When CaIrSi₃ (I4mm, No. 107) is calculated with DFT (PBEsol), the (ρλ)_c is 12.95 10⁻¹⁶ Ω m².
In the lab, unstrained AuSn (B8_1, P63/mmc) shows a band gap of 0 eV (a metal, no gap). When δ-AuSn (under biaxial strain of +3% in the (112̄0) plane, other dimensions fixed) is calculated with RPBE, the theoretical band gap is 0.00 eV.
Experiment gives TiCu (P4/nmm) a volume of 14.22 Å³/atom (diffraction). We ran DFT (PBE) on gamma-TiCu (P4/nmm) and found that its V/N is 14.5 A^3/atom.
We ran DFT (r2SCAN) on GaSb and found that its V/N is 28.9 A^3/atom.
Experiment gives Be2C (Fm-3m) a Poisson's ratio of 0.1 (ceramic, 298 K, hot pressed, 92% dense, 90-96% pure). When antifluorite Be₂C is calculated with DFT (PBEsol), the Poisson's ratio (Voigt–Reuss–Hill average) is 0.084, the polycrystalline longitudinal sound velocity is 14.52 km/s, the transverse sound velocity vt of the polycrystalline aggregate is 9.781 km/s and the Debye temperature ΘD from the average sound velocity is 1689 K.
We ran DFT (PBEsol) on wurtzite MgSe and found that its wavenumber of the lowest-lying optical phonon at the Brillouin zone centre (negative if imaginary) is 53.86 1/cm, its average κL at 300 K is 16.95 W/m-K, its phonon thermal conductivity perpendicular to the c-axis at 300 K is 16.03 W/m-K, its κL along the c axis at 300 K is 18.78 W/m-K and its average κL at 300 K (isotopically pure) is 18.10 W/m-K.
We ran PBE+D4 on Sr₂NH (R3̄m, No. 166) (+1.2% strain applied along the [112̄0] axis) and found that its theoretical smallest valence-to-conduction band gap at the same k-point is 1.774 eV.
Experiment gives KO3Br (R3m) a volume of 16.95 Å³/atom (diffraction). We ran SevenNet-0 (machine-learned potential) on KO3Br (R3m) and found that its V/N is 18.5 A^3/atom.
When RuS₂ (P4₂/mnm, No. 136) is calculated with DFT (PBEsol), the near-Fermi-level density of states (DOS, window half-width ≈ 0.2 eV) is 0.364 states/eV per atom.
We ran DFT (PBEsol) on B2NP (P-4m2) (-1% uniaxial strain along [001]) and found that its Hill shear modulus is 216.3 GPa, its Hill Young's modulus EH is 497.4 GPa, its elastic stiffness constant C11 is 516.8 GPa, its elastic stiffness constant C12 is 43.20 GPa and its elastic stiffness constant C13 is 127.7 GPa.
When CaCd (Pm3̄m, No. 221) (lattice parameters set to SrCd values) is calculated with DFT (r2SCAN), the electron-phonon coupling constant λ is 0.530 and the 300 K electron mean free path is 7.150 nm.
In the lab, SiC (3C, F-43m) at ambient pressure shows a = 4.36 Å (298 K) and a density of 3.21 g/cm³. When 3C-SiC (F4̄3m, No. 216) (at a pressure of 9 GPa) is calculated with DFT (PBEsol), the unit cell dimension a is 4.304 Å, the mass density is 3.339 g/cm³, the average nearest-neighbor distance is 1.864 Å, the shortest Si–neighbor distance in the first coordination shell is 1.864 Å, the longest Si–X distance (X = first-shell neighbor) is 1.864 Å and the relative volume variation is -3.714 %.
When B2 PdCu (-2.4% (001) biaxial strain) is calculated with DFT (PBEsol) (remark: doubtful), the near-Fermi-level density of states (DOS, window half-width ≈ 0.2 eV) is 0.736 states/eV per atom.
In the lab, Cs2NaYF6 (Fm-3m) shows a highest zone-centre phonon of 468 cm⁻¹. We ran PET-OMAD-S (machine-learned potential) on elpasolite Cs2NaYF6 (Fm-3m) (remark: without LO-TO splitting) and found that its top zone-centre optical mode is 466 1/cm.
When NaInSe₂ (C2/m, No. 12) is calculated with HSE06@PBE, the theoretical band gap is 1.78 eV.
Experimentally, ZnSe (F-43m) has a highest zone-centre phonon of 205 cm⁻¹ (zinc blende, powder, 300 K, Raman scattering). We ran DFT (PBEsol) on zinc-blende ZnSe (F-43m) (remark: without LO-TO splitting) and found that its top zone-centre optical mode is 211 1/cm.